Relaxed structures from a DFT study of interstitial Cu in Sb2Se3 (Pnma)

They can include metastable forms and reference structures, such as a clean host or a free molecule. Learned potentials proposed many of the starting structures, and made any amorphous part.

A periodic cell (CuSb48Se72, charge +1), relaxed in r2SCAN+rVV10:
121
Lattice="0 11.9659 11.609 0 11.9659 -11.609 -12.0115 0 11.609" pbc="T T T"
Se -0.615 10.973 -7.304
Se -0.617 14.952 -7.301
Sb -1.736 8.985 -5.37
Sb -1.716 12.965 -5.358
Sb -6.334 10.96 -3.865
Se -2.521 7.004 -3.553
Se -2.526 10.971 -3.56
Se -2.528 14.954 -3.559
Se -8.564 10.94 -2.335
Sb -0.355 3.007 -1.988
Sb -0.366 6.991 -1.959
Sb -0.368 10.976 -1.972
Sb -0.368 14.944 -1.973
Sb -0.37 18.933 -1.957
Se -5.399 8.993 -1.481
Se -5.43 12.961 -1.467
Se -5.395 16.928 -1.48
Sb -7.889 12.954 -0.654
Se -1.545 5.001 -0.622
Se -1.557 8.985 -0.613
Se -1.561 12.961 -0.623
Se -1.558 16.937 -0.613
Se -1.546 20.926 -0.621
Sb -7.8 8.906 -0.486
Sb -4.283 7.004 0.441
Sb -4.281 18.928 0.441
Sb -4.294 11.003 0.503
Sb -4.294 14.93 0.505
Se -10.494 10.958 0.611
Se -6.673 6.988 1.491
Se -6.694 10.854 1.556
Se -6.692 15.074 1.56
Sb -11.701 12.966 1.904
Se -3.488 4.999 2.245
Se -3.487 20.927 2.247
Se -3.502 8.978 2.264
Cu -7.524 12.963 2.265
Se -3.507 12.962 2.305
Se -3.499 16.948 2.266
Se -9.478 8.955 3.547
Se -9.525 12.966 3.531
Se -9.477 16.968 3.552
Sb -5.65 4.984 3.821
Sb -5.672 8.947 3.841
Sb -5.67 16.984 3.841
Sb -5.649 20.947 3.821
Sb -5.583 12.966 4.072
Se -0.642 6.991 4.312
Se -0.647 10.969 4.325
Se -0.648 14.956 4.322
Se -0.64 18.936 4.308
Se -4.469 2.987 5.178
Se -4.463 6.952 5.194
Se -4.428 10.895 5.24
Se -4.426 15.031 5.241
Se -4.461 18.974 5.195
Se -4.469 22.938 5.179
Sb -10.264 6.954 5.348
Sb -10.262 18.968 5.348
Sb -10.262 10.901 5.388
Sb -10.269 15.025 5.401
Sb -1.74 4.975 6.239
Sb -1.736 8.967 6.264
Sb -1.737 12.965 6.269
Sb -1.736 16.963 6.264
Se -7.533 0.995 6.41
Se -7.54 4.98 6.429
Se -7.541 20.937 6.427
Se -7.54 8.969 6.453
Se -7.506 12.961 6.462
Se -7.539 16.947 6.454
Se -11.364 4.992 7.312
Se -11.352 8.981 7.281
Se -11.35 12.963 7.307
Se -11.356 16.946 7.286
Sb -6.33 2.986 7.747
Sb -6.351 6.966 7.793
Sb -6.356 10.945 7.849
Sb -6.35 18.945 7.791
Sb -6.351 14.968 7.851
Se -2.521 6.955 8.056
Se -2.534 10.964 8.072
Se -2.53 14.966 8.072
Se -8.562 3.011 9.274
Se -8.547 6.999 9.341
Se -8.547 18.915 9.339
Se -8.548 10.971 9.369
Se -8.546 14.944 9.367
Sb -0.357 10.953 9.619
Se -5.376 8.966 10.124
Se -5.377 12.96 10.124
Se -5.378 16.955 10.123
Se -1.529 12.965 10.984
Sb -7.797 5.034 11.124
Sb -7.758 8.982 11.182
Sb -7.759 12.955 11.184
Sb -7.76 16.926 11.181
Sb -4.263 10.966 12.057
Sb -4.267 14.965 12.055
Se -10.492 3.007 12.221
Se -10.487 6.987 12.244
Se -10.485 10.976 12.24
Se -10.487 14.949 12.238
Se -10.489 18.94 12.242
Se -6.67 6.968 13.101
Se -6.65 10.963 13.103
Se -6.653 14.958 13.103
Sb -11.666 4.994 13.61
Sb -11.668 8.986 13.598
Sb -11.667 12.963 13.606
Sb -11.668 16.943 13.596
Sb -11.669 20.937 13.607
Se -3.481 12.964 13.862
Se -9.487 8.991 15.157
Se -9.488 12.962 15.163
Se -9.486 16.932 15.155
Sb -5.656 12.966 15.424
Sb -10.272 10.973 16.974
Sb -10.274 14.95 16.972
Se -11.366 8.967 18.923
Se -11.37 12.964 18.93

A periodic cell (CuSb48Se72, charge +3), relaxed in r2SCAN+rVV10:
121
Lattice="0 11.9659 11.609 0 11.9659 -11.609 -12.0115 0 11.609" pbc="T T T"
Se -0.673 10.985 -7.327
Se -0.693 14.97 -7.29
Sb -1.74 12.977 -5.494
Sb -1.787 8.969 -5.339
Sb -6.488 10.859 -3.761
Se -2.527 6.968 -3.564
Se -2.516 10.942 -3.573
Se -2.566 14.914 -3.564
Sb -0.306 15.063 -2.27
Sb -0.329 10.893 -2.092
Sb -0.379 3.001 -2.009
Sb -0.374 6.982 -1.944
Sb -0.371 18.937 -1.901
Se -5.492 9.082 -1.751
Se -5.427 12.974 -1.539
Se -1.544 12.892 -0.714
Se -1.575 4.986 -0.63
Se -1.513 8.982 -0.62
Se -1.466 16.898 -0.63
Se -1.573 20.956 -0.602
Sb -7.825 8.956 -0.537
Sb -7.795 12.971 -0.447
Sb -4.332 11.007 0.386
Sb -4.321 14.943 0.39
Sb -4.266 6.971 0.451
Sb -4.227 18.981 0.476
Se -10.509 11 0.597
Se -6.701 7.052 1.356
Se -6.723 10.962 1.41
Se -6.707 14.987 1.41
Sb -0.084 12.895 1.544
Sb -11.718 12.984 1.926
Se -3.518 5.063 2.2
Se -3.512 9.002 2.206
Se -3.57 12.971 2.174
Se -3.496 16.936 2.217
Se -3.497 20.893 2.213
Se -9.504 9.02 3.513
Se -9.519 13 3.495
Se -9.517 16.919 3.488
Sb -5.671 5.014 3.844
Sb -5.671 9.003 3.787
Sb -5.742 12.977 3.829
Sb -5.664 16.955 3.802
Sb -5.668 20.945 3.82
Se -0.617 18.932 4.228
Se -0.684 6.938 4.33
Se -0.63 14.933 4.342
Se -0.64 10.961 4.359
Se -4.427 3.076 5.129
Se -4.488 11.002 5.118
Se -4.482 14.941 5.125
Se -4.426 22.887 5.116
Se -4.483 7.027 5.165
Sb -10.257 18.891 5.239
Se -4.487 18.929 5.167
Sb -10.271 11.012 5.276
Sb -10.291 14.94 5.314
Sb -10.291 7.107 5.368
Sb -1.781 12.95 6.216
Sb -1.792 16.922 6.209
Sb -1.804 5.025 6.266
Sb -1.812 8.972 6.258
Se -7.537 5.081 6.397
Se -7.576 9.035 6.374
Se -7.572 12.969 6.362
Se -7.575 16.909 6.371
Se -7.545 20.878 6.392
Se -11.402 5.027 7.278
Se -11.372 8.975 7.264
Se -11.415 12.959 7.27
Se -11.438 16.919 7.382
Sb -6.398 14.957 7.742
Sb -6.366 7.069 7.758
Sb -6.398 10.988 7.75
Sb -6.375 18.88 7.763
Sb -6.482 3.138 7.87
Se -2.573 10.967 8.043
Se -2.553 14.977 8.02
Se -2.545 7 8.091
Se -8.671 2.981 9.291
Se -8.563 7.055 9.309
Se -8.556 11.004 9.335
Se -8.56 14.923 9.326
Se -8.59 18.9 9.292
Se -8.668 22.986 9.286
Sb -0.396 10.959 9.614
Se -5.482 4.9 9.855
Se -5.375 9.005 10.082
Se -5.347 12.975 10.116
Se -5.396 16.939 10.07
Se -1.561 12.985 10.941
Sb -7.817 5.019 11.08
Sb -7.748 8.986 11.138
Sb -7.752 12.958 11.133
Sb -7.774 16.965 11.105
Sb -4.281 10.991 11.976
Sb -4.254 14.946 12.007
Se -10.507 3.007 12.193
Se -10.504 6.996 12.235
Se -10.515 18.954 12.266
Se -10.436 11.014 12.42
Se -10.454 14.827 12.394
Se -6.672 6.926 12.973
Se -6.621 10.976 13.1
Se -6.671 14.997 13.107
Sb -11.713 4.993 13.522
Sb -11.702 8.975 13.635
Sb -11.705 20.972 13.557
Sb -11.704 17.005 13.715
Se -3.385 12.989 13.78
Cu -8.949 14.695 14.215
Se -9.522 8.93 15.205
Se -9.457 16.927 15.166
Sb -5.536 12.979 15.358
Se -8.939 12.853 15.635
Sb -10.385 10.8 17.214
Sb -10.359 15.048 17.182
Se -7.574 12.994 17.69
Se -11.42 8.914 18.929
Se -11.413 12.961 18.939

A periodic cell (CuSb48Se72, charge -1), relaxed in r2SCAN+rVV10:
121
Lattice="0 11.9659 11.609 0 11.9659 -11.609 -12.0115 0 11.609" pbc="T T T"
Se -0.642 10.992 -7.298
Se -0.624 14.987 -7.295
Sb -1.746 8.945 -5.347
Sb -1.736 12.977 -5.346
Sb -6.267 10.97 -3.946
Se -2.527 10.973 -3.556
Se -2.519 6.979 -3.547
Se -2.527 14.979 -3.54
Se -8.444 10.914 -2.251
Sb -0.354 10.987 -1.982
Sb -0.346 14.962 -1.98
Sb -0.359 6.996 -1.93
Sb -0.351 18.969 -1.853
Sb -0.303 2.97 -1.742
Se -5.343 8.956 -1.472
Se -5.356 12.971 -1.501
Se -5.373 16.974 -1.503
Se -1.565 5.084 -0.561
Se -1.547 9.003 -0.622
Se -1.534 12.974 -0.626
Se -1.532 16.931 -0.612
Sb -7.765 12.966 -0.487
Sb -7.722 8.919 -0.407
Se -1.574 20.717 -0.366
Sb -4.243 6.979 0.442
Sb -4.253 10.976 0.449
Sb -4.262 14.98 0.428
Sb -4.249 18.998 0.471
Se -10.379 10.996 0.858
Se -6.641 6.956 1.495
Se -6.637 10.967 1.496
Se -6.653 14.976 1.466
Se -3.491 12.982 2.247
Sb -11.691 13.061 2.182
Se -3.477 4.979 2.277
Se -3.492 8.976 2.258
Se -3.475 16.96 2.264
Se -3.533 20.96 2.29
Se -9.498 8.969 3.576
Se -9.469 13.008 3.612
Se -9.479 16.991 3.59
Sb -5.651 4.994 3.835
Sb -5.702 8.975 3.778
Sb -5.684 12.984 3.789
Sb -5.657 16.955 3.804
Sb -5.72 20.914 3.813
Se -0.636 6.99 4.32
Se -0.657 10.978 4.266
Se -0.622 14.991 4.261
Se -0.652 18.928 4.34
Se -4.535 10.974 5.127
Se -4.475 2.994 5.187
Se -4.485 6.996 5.179
Se -4.482 14.958 5.174
Se -4.49 18.951 5.176
Se -4.512 22.927 5.183
Sb -10.276 6.971 5.39
Sb -10.272 10.946 5.37
Sb -10.254 15.051 5.393
Sb -10.307 19.066 5.448
Sb -1.757 5.069 6.313
Sb -1.798 9.028 6.263
Sb -1.73 16.895 6.299
Se -7.548 8.977 6.428
Sb -1.849 12.939 6.358
Se -7.545 12.97 6.433
Se -7.54 16.951 6.447
Se -7.543 1 6.458
Se -7.534 4.988 6.455
Se -7.556 20.932 6.454
Se -11.357 4.972 7.317
Se -11.373 8.983 7.299
Se -11.379 12.976 7.321
Se -11.374 16.989 7.317
Sb -6.337 3.004 7.837
Sb -6.351 6.987 7.785
Sb -6.336 10.965 7.756
Sb -6.329 14.955 7.763
Sb -6.349 18.937 7.806
Se -2.694 10.955 7.999
Se -2.52 7.036 8.102
Se -2.495 14.93 8.134
Se -8.521 10.97 9.345
Se -8.509 14.947 9.346
Se -8.542 2.994 9.351
Se -8.53 7.001 9.351
Se -8.527 18.93 9.365
Cu -1.324 10.571 9.817
Se -5.361 8.984 10.133
Se -5.357 12.958 10.124
Se -5.351 16.933 10.119
Se -1.525 12.982 11.098
Sb -7.753 5.003 11.167
Sb -7.759 8.974 11.17
Sb -7.757 12.942 11.152
Sb -7.744 16.92 11.158
Sb -4.294 10.989 12.047
Sb -4.257 14.963 12.078
Se -10.469 7.003 12.23
Se -10.48 10.976 12.239
Se -10.469 14.97 12.238
Se -10.521 3.028 12.277
Se -10.454 18.951 12.25
Se -6.668 6.99 13.126
Se -6.669 10.976 13.116
Se -6.643 14.951 13.123
Sb -11.652 9.003 13.635
Sb -11.64 12.974 13.628
Sb -11.646 16.928 13.644
Sb -11.729 20.864 13.592
Sb -11.645 5.062 13.651
Se -3.498 12.956 13.892
Se -9.488 8.986 15.175
Se -9.468 12.979 15.159
Se -9.468 16.972 15.174
Sb -5.681 12.993 15.43
Sb -10.322 10.993 17.005
Sb -10.275 14.955 16.966
Se -11.404 12.975 18.81
Se -11.404 9.038 18.877
Sb -11.204 11.847 21.665

A periodic cell (CuSb48Se72, atomic moments summing to 0.6 μB), relaxed in r2SCAN+rVV10:
121
Lattice="0 11.9659 11.609 0 11.9659 -11.609 -12.0115 0 11.609" pbc="T T T"
Se -0.611 10.98 -7.297
Se -0.6 14.975 -7.307
Sb -1.736 8.977 -5.345
Sb -1.728 12.974 -5.338
Sb -6.292 10.963 -3.882
Se -2.518 7.003 -3.54
Se -2.508 10.973 -3.548
Se -2.505 14.958 -3.535
Se -8.46 10.934 -2.234
Sb -0.346 7.022 -1.954
Sb -0.334 10.977 -1.962
Sb -0.326 14.921 -1.967
Sb -0.344 3.097 -1.877
Sb -0.336 18.892 -1.862
Se -5.338 8.958 -1.465
Se -5.357 12.96 -1.48
Se -5.38 16.957 -1.49
Se -1.557 5.079 -0.586
Se -1.539 9.004 -0.61
Se -1.532 12.953 -0.615
Se -1.516 16.874 -0.603
Sb -7.719 8.933 -0.412
Sb -7.743 12.97 -0.435
Se -1.581 20.555 -0.275
Sb -4.264 14.975 0.448
Sb -4.251 6.986 0.456
Sb -4.252 10.976 0.471
Sb -4.286 18.98 0.484
Se -10.41 10.979 0.81
Se -6.637 6.956 1.506
Se -6.635 10.963 1.519
Se -6.652 14.972 1.489
Sb -11.667 13.082 2.169
Se -3.465 4.979 2.281
Se -3.481 8.971 2.271
Se -3.483 12.981 2.263
Se -3.471 16.955 2.273
Se -3.536 20.946 2.294
Se -9.432 8.972 3.594
Se -9.447 12.989 3.596
Se -9.456 16.993 3.597
Sb -5.681 8.964 3.806
Sb -5.675 12.981 3.808
Sb -5.641 16.955 3.831
Sb -5.71 20.929 3.84
Sb -5.632 4.986 3.851
Se -0.625 6.986 4.329
Se -0.665 10.987 4.338
Se -0.627 14.977 4.315
Se -0.612 18.942 4.303
Se -4.524 10.972 5.142
Se -4.457 2.986 5.205
Se -4.467 6.984 5.2
Se -4.468 14.953 5.195
Se -4.481 18.955 5.19
Se -4.49 22.923 5.198
Sb -10.25 6.971 5.399
Sb -10.248 10.976 5.393
Sb -10.236 15.032 5.398
Sb -10.287 19.033 5.448
Sb -1.745 5.053 6.312
Sb -1.785 9.016 6.276
Sb -1.776 12.977 6.299
Sb -1.74 16.936 6.29
Se -7.538 8.962 6.443
Se -7.54 12.966 6.442
Se -7.532 0.989 6.455
Se -7.532 4.979 6.459
Se -7.53 16.948 6.453
Se -7.546 20.931 6.464
Se -11.362 5.008 7.31
Se -11.355 8.981 7.297
Se -11.354 12.965 7.304
Se -11.355 16.957 7.309
Sb -6.355 2.99 7.841
Sb -6.352 6.972 7.807
Sb -6.343 10.96 7.777
Sb -6.338 14.951 7.787
Sb -6.348 18.933 7.823
Se -2.733 10.975 7.961
Se -2.506 6.996 8.116
Se -2.516 14.989 8.108
Se -8.546 2.979 9.373
Se -8.529 6.989 9.369
Se -8.519 10.964 9.361
Se -8.514 14.946 9.358
Se -8.526 18.93 9.378
Cu -1.664 10.299 9.85
Se -5.362 8.974 10.137
Se -5.351 12.95 10.128
Se -5.35 16.936 10.128
Se -1.475 13.047 11.032
Sb -7.756 4.991 11.187
Sb -7.751 8.965 11.187
Sb -7.745 12.941 11.162
Sb -7.738 16.923 11.174
Sb -4.275 10.979 12.059
Sb -4.254 14.969 12.085
Se -10.45 14.937 12.247
Se -10.479 3.034 12.287
Se -10.467 7.024 12.256
Se -10.467 10.976 12.256
Se -10.432 18.919 12.293
Se -6.652 10.974 13.118
Se -6.633 14.948 13.129
Se -6.694 6.977 13.152
Sb -11.652 8.999 13.638
Sb -11.634 12.967 13.633
Sb -11.629 16.915 13.627
Sb -11.621 5.049 13.669
Sb -11.659 20.849 13.719
Se -3.477 12.952 13.883
Se -9.492 9.006 15.207
Se -9.473 12.966 15.188
Se -9.457 16.94 15.185
Sb -5.65 12.981 15.449
Sb -10.307 10.97 17.041
Sb -10.25 14.956 16.966
Se -11.397 9.013 18.913
Se -11.398 12.995 18.909
Sb -11.48 11.573 21.639

A periodic cell (CuSb24Se36, charge +3), relaxed in r2SCAN+rVV10 with forces of up to 0.10 eV/Å left:
61
Lattice="0 0 -11.609 0 -11.9659 0 -12.0115 0 0" pbc="T T T"
Sb -4.183 -8.968 -11.138
Sb -4.275 -4.97 -11.137
Sb -4.282 -0.997 -11.141
Se -10.536 -8.992 -10.993
Se -10.501 -4.998 -10.969
Se -10.497 -1.011 -10.974
Se -6.655 -4.989 -10.084
Se -6.659 -0.981 -10.08
Se -6.588 -8.946 -10.019
Sb -11.762 -11.025 -9.616
Sb -11.774 -6.927 -9.619
Sb -11.701 -2.992 -9.626
Se -3.435 -10.986 -9.345
Cu -8.882 -8.978 -9.289
Se -3.433 -6.972 -9.341
Se -3.455 -2.998 -9.342
Se -9.513 -10.964 -8.106
Se -9.516 -7.003 -8.116
Se -9.519 -2.986 -8.042
Sb -5.609 -10.956 -7.755
Sb -5.608 -6.965 -7.756
Sb -5.63 -2.978 -7.772
Se -0.68 -8.97 -7.298
Se -0.643 -4.995 -7.326
Se -0.641 -0.982 -7.318
Se -4.429 -8.952 -6.413
Se -4.437 -4.947 -6.405
Se -4.439 -0.99 -6.41
Sb -10.335 -8.958 -6.199
Sb -10.313 -4.895 -6.206
Sb -10.306 -1.054 -6.212
Sb -1.736 -10.979 -5.389
Sb -1.74 -6.952 -5.387
Sb -1.772 -2.982 -5.307
Se -7.543 -11.004 -5.199
Se -7.538 -7.019 -5.193
Se -7.547 -3.033 -5.168
Se -11.295 -3.001 -4.371
Se -11.355 -10.96 -4.313
Se -11.353 -6.988 -4.322
Sb -6.357 -1.019 -3.854
Sb -6.358 -9.003 -3.849
Sb -6.341 -5.026 -3.844
Se -2.525 -8.975 -3.591
Se -2.468 -4.966 -3.543
Se -2.476 -1.017 -3.543
Se -8.543 -8.974 -2.279
Se -8.536 -4.992 -2.264
Se -8.542 -0.994 -2.266
Sb -0.375 -8.973 -2.087
Sb -0.33 -4.989 -1.892
Sb -0.338 -0.994 -1.901
Se -5.327 -10.965 -1.502
Se -5.324 -7.011 -1.52
Se -5.34 -2.998 -1.514
Se -1.534 -10.941 -0.636
Se -1.541 -6.979 -0.636
Se -1.555 -2.975 -0.598
Sb -7.724 -11.008 -0.516
Sb -7.712 -6.972 -0.513
Sb -7.709 -3.009 -0.455

A periodic cell (CuSb48Se72, charge -1), relaxed in r2SCAN+rVV10:
121
Lattice="0 11.9659 11.609 0 11.9659 -11.609 -12.0115 0 11.609" pbc="T T T"
Se -0.645 10.952 -7.284
Se -0.648 14.941 -7.259
Sb -1.764 8.845 -5.295
Sb -1.75 12.933 -5.312
Sb -6.271 10.947 -3.995
Se -2.508 6.89 -3.507
Se -2.538 10.907 -3.541
Se -2.542 14.957 -3.53
Se -8.455 10.927 -2.199
Sb -0.362 10.939 -1.966
Sb -0.348 14.937 -1.971
Sb -0.373 18.978 -1.853
Sb -0.337 6.911 -1.821
Sb -0.053 2.739 -1.572
Se -5.366 8.939 -1.451
Se -5.34 12.958 -1.472
Se -5.362 16.957 -1.487
Se -1.564 8.953 -0.612
Se -1.549 12.941 -0.636
Se -1.548 16.929 -0.625
Se -1.551 5.007 -0.53
Sb -7.734 8.883 -0.369
Sb -7.725 12.953 -0.428
Se -1.598 20.724 -0.354
Sb -4.232 6.945 0.445
Sb -4.251 14.961 0.445
Sb -4.246 10.946 0.462
Sb -4.249 18.983 0.502
Se -10.367 10.999 0.858
Se -6.634 6.927 1.51
Se -6.628 10.939 1.516
Se -6.629 14.965 1.508
Se -3.501 4.97 2.298
Se -3.489 8.946 2.273
Sb -11.72 12.966 2.269
Se -3.485 12.956 2.261
Se -3.469 16.936 2.29
Se -3.529 20.945 2.325
Se -9.492 8.959 3.581
Se -9.474 12.981 3.644
Se -9.511 16.927 3.583
Sb -5.671 4.988 3.847
Sb -5.695 8.958 3.79
Sb -5.675 12.96 3.797
Sb -5.655 16.941 3.816
Sb -5.727 20.885 3.831
Se -0.626 10.93 4.2
Se -0.616 14.948 4.239
Se -0.657 6.959 4.312
Se -0.642 18.901 4.305
Se -4.533 10.951 5.147
Se -4.503 2.985 5.208
Se -4.501 6.98 5.206
Se -4.494 14.937 5.193
Se -4.502 18.938 5.208
Se -4.547 22.923 5.219
Sb -10.291 6.901 5.4
Sb -10.277 10.88 5.401
Sb -10.271 15.015 5.413
Sb -10.314 19.011 5.413
Sb -1.772 5.03 6.322
Sb -1.784 9.012 6.283
Se -7.566 8.955 6.445
Se -7.552 12.938 6.447
Sb -1.873 12.923 6.402
Sb -1.738 16.801 6.366
Se -7.579 0.984 6.476
Se -7.559 4.963 6.481
Se -7.544 16.917 6.462
Se -7.581 20.899 6.477
Se -11.323 4.925 7.278
Se -11.368 8.926 7.292
Se -11.393 16.966 7.324
Se -11.394 12.934 7.351
Sb -6.35 2.981 7.847
Sb -6.36 6.959 7.786
Sb -6.348 10.938 7.768
Sb -6.319 14.923 7.754
Sb -6.354 18.906 7.83
Se -2.69 10.936 8.033
Se -2.532 7.037 8.094
Se -2.428 14.865 8.164
Se -8.529 2.98 9.396
Se -8.527 6.977 9.38
Se -8.527 10.945 9.371
Se -8.51 14.923 9.353
Se -8.533 18.906 9.392
Cu -1.538 10.779 10.055
Se -5.355 16.907 10.146
Se -5.367 8.966 10.172
Se -5.367 12.936 10.17
Sb -7.745 5.003 11.186
Sb -7.769 8.963 11.2
Sb -7.778 12.929 11.17
Se -1.584 12.947 11.211
Sb -7.76 16.886 11.166
Sb -4.321 10.955 12.077
Sb -4.274 14.931 12.101
Se -10.48 6.937 12.234
Se -10.5 10.932 12.232
Se -10.492 14.945 12.213
Se -10.5 2.959 12.347
Se -10.466 18.928 12.258
Se -6.7 10.958 13.147
Se -6.673 6.972 13.163
Se -6.664 14.928 13.15
Sb -11.709 5.041 13.634
Sb -11.646 12.943 13.629
Sb -11.66 16.894 13.648
Sb -11.719 20.835 13.627
Sb -11.665 8.988 13.669
Se -3.521 12.923 13.93
Se -9.462 12.943 15.128
Se -9.474 8.913 15.151
Se -9.466 16.937 15.151
Sb -5.714 12.998 15.436
Sb -10.271 14.927 16.939
Sb -10.312 10.964 16.975
Se -11.383 12.918 18.757
Se -11.382 9.01 18.859
Sb -11.191 11.724 21.621

A periodic cell (CuSb48Se72, charge -1), relaxed in r2SCAN+rVV10:
121
Lattice="0 11.9659 11.609 0 11.9659 -11.609 -12.0115 0 11.609" pbc="T T T"
Se -0.63 10.971 -7.328
Se -0.643 15 -7.292
Sb -1.728 9.002 -5.36
Sb -1.736 13.03 -5.36
Sb -6.283 10.985 -3.908
Se -2.514 10.989 -3.571
Se -2.51 14.982 -3.561
Se -2.522 7.009 -3.538
Se -8.457 11.027 -2.241
Sb -0.355 7.034 -1.956
Sb -0.352 10.98 -1.979
Sb -0.35 14.93 -1.94
Sb -0.347 3.049 -1.788
Sb -0.297 18.901 -1.707
Se -5.369 8.991 -1.486
Se -5.353 12.999 -1.455
Se -5.352 16.986 -1.465
Se -1.56 5.112 -0.574
Se -1.543 9.021 -0.616
Se -1.553 12.952 -0.631
Sb -7.782 8.985 -0.481
Se -1.573 16.821 -0.548
Se -1.521 20.845 -0.511
Sb -7.737 13.023 -0.4
Sb -4.276 6.993 0.445
Sb -4.267 10.991 0.473
Sb -4.257 14.977 0.464
Sb -4.247 18.973 0.492
Se -10.4 10.958 0.856
Se -6.659 6.992 1.5
Se -6.648 10.986 1.519
Se -6.648 15.001 1.519
Sb -11.754 13.068 1.92
Se -3.476 5.017 2.278
Se -3.491 8.987 2.267
Se -3.491 12.98 2.281
Se -3.48 16.973 2.296
Se -3.486 20.974 2.299
Se -9.516 13.002 3.527
Se -9.453 16.952 3.541
Se -9.449 8.948 3.602
Sb -5.657 5.016 3.813
Sb -5.672 8.988 3.815
Sb -5.702 12.985 3.806
Sb -5.677 20.946 3.824
Sb -5.655 16.983 3.851
Se -0.609 6.98 4.249
Se -0.67 10.998 4.315
Se -0.643 14.954 4.348
Se -0.603 18.942 4.293
Se -4.488 3.012 5.189
Se -4.48 6.999 5.192
Se -4.516 10.99 5.161
Se -4.488 14.967 5.19
Se -4.479 18.977 5.204
Se -4.506 22.963 5.192
Sb -10.253 11.036 5.328
Sb -10.264 6.947 5.436
Sb -10.263 15.004 5.363
Sb -10.266 18.976 5.361
Sb -1.716 5.061 6.272
Sb -1.818 12.935 6.263
Sb -1.855 9.041 6.412
Se -7.548 12.972 6.444
Sb -1.776 16.895 6.352
Se -7.552 1.024 6.461
Se -7.535 5.003 6.463
Se -7.541 8.988 6.455
Se -7.541 16.968 6.469
Se -7.548 20.962 6.472
Se -11.372 5.011 7.31
Se -11.36 8.996 7.289
Se -11.359 12.974 7.272
Se -11.337 16.978 7.28
Sb -6.349 3.007 7.823
Sb -6.329 6.997 7.784
Sb -6.322 10.982 7.777
Sb -6.345 14.966 7.783
Sb -6.339 18.955 7.843
Se -2.472 6.996 8.139
Se -2.582 11.003 8.081
Se -2.525 14.972 8.116
Cu -0.682 11.921 9.267
Se -8.529 3.025 9.381
Se -8.508 7.013 9.365
Se -8.508 10.991 9.36
Se -8.513 14.96 9.37
Se -8.542 18.952 9.361
Se -5.346 8.993 10.137
Se -5.337 12.977 10.143
Se -5.363 16.959 10.117
Sb -11.281 22.016 10.118
Se -1.548 13.139 11.118
Sb -7.745 5.027 11.173
Sb -7.742 9.011 11.171
Sb -7.739 12.979 11.18
Sb -7.741 16.954 11.186
Sb -4.256 10.988 12.049
Sb -4.237 14.948 12.083
Se -10.465 3.035 12.237
Se -10.468 10.998 12.239
Se -10.462 14.938 12.229
Se -10.471 7.027 12.252
Se -10.504 18.885 12.309
Se -6.638 7.009 13.136
Se -6.628 10.985 13.119
Se -6.647 14.973 13.129
Sb -11.627 9.014 13.64
Sb -11.65 16.875 13.647
Sb -11.656 5.075 13.67
Sb -11.626 12.96 13.663
Sb -11.699 20.839 13.837
Se -3.501 12.972 13.899
Se -9.471 9.019 15.184
Se -9.476 12.989 15.195
Se -9.475 16.922 15.207
Sb -5.693 13.015 15.429
Sb -10.283 14.947 17.006
Sb -10.339 10.964 17.068
Se -11.381 8.944 18.808
Se -11.444 12.919 18.945

A periodic cell (CuSb24Se36, charge -1), relaxed in r2SCAN+rVV10 with forces of up to 0.12 eV/Å left:
61
Lattice="0 0 -11.609 0 -11.9659 0 -12.0115 0 0" pbc="T T T"
Sb -4.31 -8.964 -11.184
Sb -4.31 -4.969 -11.189
Sb -4.093 -0.999 -11.249
Se -10.492 -1.007 -11.086
Se -10.527 -9.014 -10.962
Se -10.516 -4.995 -10.921
Se -6.691 -1 -10.204
Se -6.677 -8.988 -10.102
Se -6.684 -4.971 -10.114
Sb -11.751 -11.037 -9.628
Sb -11.754 -2.943 -9.613
Se -3.484 -10.979 -9.382
Sb -11.722 -6.999 -9.443
Se -3.498 -6.971 -9.376
Se -3.532 -2.966 -9.372
Se -9.494 -11.054 -8.201
Se -9.42 -7.012 -8.188
Se -9.481 -2.926 -8.195
Sb -5.646 -10.951 -7.791
Sb -5.665 -6.941 -7.796
Sb -5.689 -2.939 -7.774
Se -0.569 -9.032 -7.451
Se -0.555 -4.953 -7.469
Se -0.631 -1 -7.289
Se -4.482 -8.947 -6.455
Se -4.484 -4.921 -6.459
Sb -10.19 -9.06 -6.38
Sb -10.183 -4.939 -6.388
Se -4.475 -0.966 -6.428
Sb -10.252 -1.022 -6.265
Sb -1.681 -10.92 -5.277
Se -7.536 -7.001 -5.274
Sb -1.802 -6.952 -5.278
Sb -1.678 -3.007 -5.272
Se -7.548 -11 -5.194
Se -7.55 -3.021 -5.176
Se -11.239 -6.984 -4.734
Se -11.264 -10.937 -4.39
Se -11.244 -3.053 -4.416
Sb -6.394 -8.98 -3.862
Sb -6.375 -5.035 -3.861
Sb -6.367 -1.02 -3.797
Se -2.456 -1.004 -3.576
Se -2.377 -8.88 -3.532
Se -2.344 -5.047 -3.522
Cu -10.276 -6.979 -2.535
Se -8.611 -8.891 -2.304
Se -8.586 -5.067 -2.3
Se -8.555 -1.001 -2.247
Sb -0.337 -0.961 -1.763
Sb -0.076 -8.724 -1.671
Sb -0.015 -5.246 -1.618
Se -5.412 -10.934 -1.542
Se -5.402 -6.974 -1.49
Se -5.384 -3.005 -1.538
Se -1.621 -10.982 -0.599
Se -1.622 -6.969 -0.478
Se -1.659 -2.782 -0.488
Sb -7.745 -11.067 -0.369
Sb -7.805 -6.99 -0.439
Sb -7.731 -2.913 -0.369
